Task: estimate the the study of a defect in HSE06 (with r2SCAN+rVV10's lattice and size correction) result for a Tc atom occupying a Mo lattice site (TcMo) in tantalum molybdenum oxide Ta2Mo2O11 in R-3m.
Answer: defect's acceptor level by HSE06, above the valence-band top 3.15 eV, defect's deepest level by HSE06, from the nearer band edge 1.01 eV and dopant donor level below the conduction-band bottom, by HSE06 1.01 eV

Q: What does the study of adsorption in the RPA (on RPBE's orbitals and structures) give for a (010) slab of Ti-Rh-Al compound TiRh3Al2 in Immm?
A: The energy of CO on one atom less that at its best other site, in the RPA is -0.12 eV.

Task: estimate the r2SCAN+rVV10 result for Rb2NaCa4CuI12 in C2/m.
Answer: net magnetic moment 0.00 μB/atom

Task: estimate the HSE06 hybrid DFT result for the gadolinium bismuth oxide GdBiO3 in P2_1/m.
Answer: theoretical band gap 3.32 eV
Experiment gives GdBiO3 (fluorite-type cubic, Fm-3m) a band gap of 2.25 eV (powder, UV-Vis diffuse reflectance).

Q: What does r2SCAN+rVV10 give for the (10-12) surface of La5Ge3 in P63/mcm?
A: The work function is 3.01 eV.

Q: What does r2SCAN+rVV10 give for B3ON2F in Cc?
A: The shear modulus is 31 GPa and the Young's modulus is 78 GPa.

Task: estimate the r2SCAN+U result for Ba3CaLaFe5O13 in P4/mmm.
Answer: bulk modulus 137 GPa

Q: What does r2SCAN meta-GGA give for a (10-12) slab of Sc-Mg-Rh compound ScMg2Rh3 in P-3m1?
A: The work function is 4.14 eV.

Task: estimate the r2SCAN+rVV10 result for SbB3S6 in P-1.
Answer: theoretical band gap 2.65 eV

Q: What does derived from HSE06, and from the study of self-trapping (r2SCAN+rVV10, with the carrier's self-interaction removed), with any spin-orbit correction give for Hg2Br3F in C2/m?
A: The theoretical band gap, with any spin-orbit shift, less the depth of the self-trapped hole's level is 1.35 eV.

Q: What does r2SCAN meta-GGA give for a (11-23) slab of Ca4Ga6O12(O2) in R3m (remark: may be polar)?
A: The surface energy is 1.20 J/m2.

Q: What does r2SCAN meta-GGA give for the cesium lanthanum nickel germanide CsLa5Ni12Ge12 in P2/c?
A: The net magnetic moment is 0.00 μB/atom.